iron platinum antimonide (FePtSb) (space group F-43m) by DFT-PBE -> atomic volume 19.7 Å3/atom
rubidium iron oxide (Rb<sub>4</sub>Fe<sub>10</sub>O<sub>17</sub>) (space group P1) by DFT-r2SCAN -> atomic volume 14.1 Å3/atom
potassium gold bromide (KAuBr<sub>3</sub>) (space group C2/m) by r²SCAN+rVV10 -> atomic volume 31.3 Å3/atom
CrB<sub>2</sub>O<sub>4</sub> (space group I-4) by r²SCAN+U -> atomic volume 8.7 Å3/atom
LuZnSi (space group I-4m2) by DFT-r2SCAN -> atomic volume 18.5 Å3/atom
sodium manganese phosphide (Na<sub>2</sub>MnP) (space group P4/nmm) by DFT-r2SCAN -> atomic volume 23.6 Å3/atom
lithium lutetium titanium oxide (LiLu<sub>5</sub>Ti<sub>2</sub>O<sub>12</sub>) (space group P-1) by r²SCANh -> atomic volume 11.4 Å3/atom
BBO (space group P2<sub>1</sub>2<sub>1</sub>2<sub>1</sub>) by DFT-r2SCAN -> atomic volume 12.8 Å3/atom [experiment: BaB2O4 (R3c): volume 13.87 Å³/atom (298 K, diffraction)]